First-principles data

## potassium oxide K2O2 (Cmce)
r2SCAN meta-GGA results
a: 6.692 Å
unit-cell parameter b: 6.956 Å
cell length c: 6.451 Å
experiment: a = 6.736, b = 7.001, c = 6.479 Å (diffraction, on the paper's own axes)

## rock-salt NbC (Fm-3m)
vdW-DF3-opt2 results
a: 4.470 Å
experiment: a = 4.461 Å (γ, fcc (rock-salt))

## L12-ordered Pt3Co
optB86b-vdW results
a: 3.859 Å
experiment: a = 3.831 Å (ordered Cu3Au type)

## rutile FeF2 (P4_2/mnm)
HSE06 hybrid DFT results
a: 4.721 Å
cell length c: 3.313 Å
experiment: a = 4.7, c = 3.31 Å (rutile)

## beta-Ga2Se3
optB88-vdW results
a: 6.760 Å
unit-cell parameter b: 11.815 Å
cell length c: 6.748 Å
lattice angle β: 108.85 degrees
experiment: a = 6.661, b = 11.652, c = 6.649 Å (X-ray powder diffraction, on the paper's own axes)

## nickel boride Ni3B (Pnma)
MS2 results
a: 5.140 Å
unit-cell parameter b: 6.528 Å
cell length c: 4.335 Å
experiment: a = 5.222, b = 6.617, c = 4.392 Å (293 K, diffraction, on the paper's own axes)

## orthorhombic CuGeO3
PBE0 results
a: 9.000 Å
unit-cell parameter b: 2.946 Å
cell length c: 4.930 Å
experiment: a = 8.475, b = 2.943, c = 4.802 Å (on the paper's own axes)

## half-Heusler SnPtHf
SCAN results
a: 6.297 Å
experiment: a = 6.31 Å (diffraction)

## barium gallium tin selenide Ba4Ga4SnSe12 (P-42_1c)
HSEsol results
a: 13.617 Å
cell length c: 6.443 Å
experiment: a = 13.607, c = 6.51 Å (tetragonal)

## Lu2O3 (Ia-3)
revPBE+D3 results
a: 10.394 Å
experiment: a = 10.39 Å (D5_3 (bixbyite type), diffraction)

## MnGeP2 chalcopyrite
DFT (PBEsol) results
a: 5.454 Å
cell length c: 10.367 Å

## hexagonal Mn5Si3
PBE0 results
a: 7.096 Å
cell length c: 4.905 Å
experiment: a = 6.912, c = 4.812 Å

## L12 PtFe3
r2SCAN meta-GGA results
a: 3.746 Å
experiment: a = 3.73 Å (L1_2, ordered, below 850 C)

## MgZn2-type Os2Sc
RPBE results
a: 5.240 Å
cell length c: 8.584 Å
experiment: a = 5.179, c = 8.484 Å (C14)

## chalcopyrite AlCuS2 (I-42d)
OFR2 results
a: 5.270 Å
cell length c: 10.453 Å
experiment: a = 5.323 Å

## MnGa4 (Im-3m)
BEEF-vdW results
a: 5.658 Å
experiment: a = 5.596 Å (cubic PtHg4 type, 300 K, powder X-ray diffraction)